Computed values

r²SCAN+rVV10 predicts that RbMnCrTe2 (#119) has a theoretical band gap E_g of 0.7 eV.

HSE06 hybrid DFT predicts that CaMgRhH5 (Imm2) has a theoretical band gap E_g of 1.4 eV.

HSE06 hybrid DFT predicts that CuAuO (#139) has a theoretical band gap E_g of 1.5 eV.

DFT (PBE) gives Rb4Li2Gd3H11 (#107) a theoretical band gap E_g of 0.0 eV.

r2SCAN meta-GGA gives CaCu5-type YCu5 a theoretical band gap E_g of 0.0 eV.

HSE06 hybrid DFT predicts that TlInTeSe (Ima2) has a theoretical band gap E_g of 1.0 eV.

HSE06 hybrid DFT gives Al2PbAs2Se (#160) a theoretical band gap E_g of 1.0 eV.

r²SCAN0 predicts that cesium fluoroborate (#125) has a theoretical band gap E_g of 10.9 eV.

r2SCAN meta-GGA predicts that GdScRu6C2 (#225) has a theoretical band gap E_g of 0.0 eV.

r²SCAN+rVV10 predicts that Li2GeN2 (#14) has a theoretical band gap E_g of 3.4 eV.

optB86b-vdW gives RbSrBr3 (#63) a theoretical band gap E_g of 4.4 eV.

HSE06 hybrid DFT gives cesium tetrachloropalladate(II) (#123) a theoretical band gap E_g of 3.4 eV.

r²SCAN+rVV10 gives Rb7V2Cl11 (C2/m) a theoretical band gap E_g of 2.6 eV.

HSE06 hybrid DFT predicts that Mg4Fe2TiO8 (I4/mmm) has a theoretical band gap E_g of 2.5 eV.

r²SCAN+rVV10 gives CoS3 (#58) a theoretical band gap E_g of 0.3 eV.

DFT (PBE) predicts that calcium imide (#63) has a theoretical band gap E_g of 1.0 eV.

HSE06 hybrid DFT gives RbBi2IF6 (C2) a theoretical band gap E_g of 3.9 eV.

r²SCAN+rVV10 gives AgAs (#19) a theoretical band gap E_g of 0.4 eV.

r²SCAN+rVV10 gives In2Al3P5 (#119) a theoretical band gap E_g of 1.8 eV.

HSE06 hybrid DFT predicts that cubic rubidium hexafluorogermanate (#225) has a theoretical band gap E_g of 8.8 eV.

HSE06 hybrid DFT gives Lu2BeO4 (P21/m) a theoretical band gap E_g of 5.6 eV.

PBE0 gives strontium hexafluorozirconate (#225) a theoretical band gap E_g of 10.1 eV.

HSE06 hybrid DFT gives RhAsTe (#198) a theoretical band gap E_g of 1.0 eV.

r²SCAN+rVV10 gives Cs2Zn3TeS3 (Cm) a theoretical band gap E_g of 3.0 eV.

G0W0 with spin-orbit coupling gives BiCdO2I (#11) a theoretical band gap E_g of 3.3 eV. As measured, BiCdO2I (alloy, I4/mmm) has a band gap of 2.52 eV (nanostructure, optical absorption edge).

r2SCAN meta-GGA predicts that PbCrO4 (P21/c) has a theoretical band gap E_g of 2.1 eV. Measurements on it find a band gap of 2.3 eV.

DD-r²SCANH with spin-orbit coupling predicts that silver monoxide (#14) has a theoretical band gap E_g of 0.4 eV. When it is measured, the band gap is 0.7 eV (monoclinic).

HSE06 hybrid DFT predicts that CsK2Cd3Sb3 (#193) has a theoretical band gap E_g of 0.8 eV.

HSE06 hybrid DFT gives Tl5Br13 (#196) a theoretical band gap E_g of 2.1 eV.

r²SCAN+U predicts that Ca2Fe2O7 (#227) has a theoretical band gap E_g of 0.0 eV.

GW (G0W0 from HSE06) predicts that rubidium peroxide (#64) (start: HSE06) has a theoretical band gap E_g of 5.2 eV.

DD-RSH-CAM predicts that Ca2BCN (Cm) has a theoretical band gap E_g of 2.3 eV.